r²SCAN+rVV10 predicts that RhSb (space group P63/mmc) has a ρ_calc of 9.84 g cm⁻³, an energy above the lowest-energy combination of other phases of 15 meV per atom, a cohesive energy of 4.83 eV per atom and a DOS(EF) of 0.42 per eV per atom. As measured, RhSb (Pnma) has a density of 10.27 g/cm³ (X-ray density).
r²SCAN+rVV10 gives wurtzite NH4F a volume of 10.0 Å³ per atom. Experimentally, it has a volume of 10.17 Å³/atom (diffraction).
r²SCAN+rVV10 predicts that BaZrCl6 (space group R-3) has a highest Γ-point phonon frequency without LO–TO splitting of 329 cm⁻¹, a position of the strongest Raman peak between 120 and 400 cm⁻¹ of 169 cm⁻¹, a Raman scattering efficiency of the strongest peak in the 120–400 cm⁻¹ range of 208.2 10⁻⁹ per cm and steradian, a Raman efficiency summed over all non-longitudinal modes between 120 and 400 cm⁻¹ of 450.9 10⁻⁹ per cm and steradian and a peak area of the strongest Raman mode in the 120–400 cm⁻¹ region normalized to the area of the entire spectrum of 43 %.
HSE06 gives cristobalite-type PON (space group I212121) a calculated band gap of 6.69 eV.
r²SCAN+rVV10 predicts that RhI3 (space group P-1) has a maximum eigenvalue of the hole effective-mass tensor of 9.10 m_e, an energy separation to the next band at the valence band maximum of 0.08 eV, a closest approach in energy of the next band to the lowest conduction band in the vicinity of the CBM of 0.11 eV, a minimum VB1–VB2 splitting over states near the VBM of 0.01 eV, a lightest in-plane electron effective mass of 0.43 m_e and a ratio of maximum to minimum in-plane electron effective mass of 9.7.
HSE06 predicts that Bi3AgO4I2 (space group Amm2) has a calculated band gap of 2.35 eV.
r²SCAN, of the electrons alone, at long wavelengths gives PbNaF3 (space group P63) an optical index n of 1.611 and a linear birefringence of 0.001.
r²SCAN+rVV10 gives IrAgO2 (space group R-3m) a lowest optical phonon frequency at Γ of 81 cm⁻¹ and a highest Γ-point phonon frequency including LO–TO splitting of 638 cm⁻¹.
linear response in PBEsol predicts that L10 HgZr (space group P4/mmm) has an electron-phonon coupling constant λ of 0.48.
r2SCAN gives PdGeSb (space group P213) a ΔEf of -0.17 eV per atom.
r²SCAN, of the electrons alone, at long wavelengths predicts that ZrSc2O5 (space group P-1) has an optical index n of 2.128 and a linear birefringence of 0.032.
r2SCAN predicts that Mn2MoP12 (space group C2/c) has a ΔEf of -0.35 eV per atom.
HSE06 gives LiAs (space group P21/c) a calculated minimum direct band gap of 1.24 eV.
r2SCAN predicts that In7Pt2Y (space group I4/mmm) has a ΔEf of -0.59 eV per atom.
PBEsol with the coupling to phonons predicts that Zr2PdH2 (space group I4/mmm) has a Sommerfeld constant γ of 10.20 mJ/(mol K²).
PBEsol gives In2Se2S (space group Cc) (gap: own, wavelength: 589, thickness: 500) a refractive-index anisotropy at 589 nm of 0.071.
r²SCAN, for the best-conducting or the mean polarisation gives Cu3SrSi (space group P4/nmm) (remark: above a zero of ε1 at 4.11 eV that is too damped to count) a lowest plasmon energy (best-conducting or mean polarization) of 12.14 eV.
r2SCAN gives PdSO4 (space group C2/c) a ρ_calc of 3.95 g cm⁻³, an energy above the lowest-energy combination of other phases of 9 meV per atom and a cohesive energy of 4.13 eV per atom.
PBEsol predicts that IrOsPrB2 (space group Fdd2) has a PBEsol temperature derivative of pressure at constant volume and 300 K of 3.15 MPa/K and an absolute value of the mean linear thermal expansion coefficient at 300 K (PBEsol) of 5.2 ppm/K.
PBEsol gives In6HoNa (space group Fm-3m) a fully quasi-harmonic average linear thermal expansivity at 300 K using the PBEsol functional of 26.2 ppm/K, an absolute ratio of negative- to positive-Grüneisen mode contributions to thermal expansion at 300 K (PBEsol) of 0.0 % and an adiabatic dT/dP at T = 300 K (DFT-PBEsol) of 11.6 K/GPa.
HSE06+D3 gives Zn3CuNaTe4 (space group P63mc) a calculated minimum direct band gap of 2.06 eV and a ρ_calc of 5.84 g cm⁻³.
a calculation of effective masses (r²SCAN on HSE06's structure, without spin-orbit coupling) gives ZnSrAsH (space group P3m1) a m*e along the lightest axis of 0.13 m_e, a heaviest principal electron mass of 0.88 m_e, a DOS effective mass of electrons mde of 0.26 m_e, a CB to CB+1 separation ΔE at the CBM k-point of 1.52 eV, a closest approach in energy of the next band to the lowest conduction band in the vicinity of the CBM of 1.43 eV and an average effective mass of holes of 0.52 m_e.
HSE06 predicts that KP7 (space group P21/m) has a calculated minimum direct band gap of 2.00 eV.
r2SCAN predicts that Mg5Ga2Pb (space group I4/mcm) has a volume of 22.1 Å³ per atom.
r2SCAN predicts that Cs2Se3 (space group Cmc21) has a ΔEf of -1.00 eV per atom.
r2SCAN gives BaLi2As2 (space group I4/mmm) a net spin moment of 0.00 μB/atom.
r2SCAN gives SrCo2Al9 (space group P6/mmm) a ΔEf of -0.40 eV per atom.
r2SCAN gives BeOHF (space group Pmn21) a volume of 7.8 Å³ per atom.
r²SCAN, of the electrons alone predicts that HfLiCsTe3 (space group Cmcm) has an optical index n of 2.873 and a linear birefringence of 1.020.
GW (G0W0 from r²SCAN) predicts that ZrRaO3 (space group Pm-3m) has a calculated band gap of 5.11 eV.
r2SCAN predicts that CsBC5 (space group Amm2) has a ΔEf of -0.18 eV per atom.
r²SCAN+rVV10 gives AlTlNa2Te4 (space group I-42m) an energy above the lowest-energy combination of other phases of 53 meV per atom.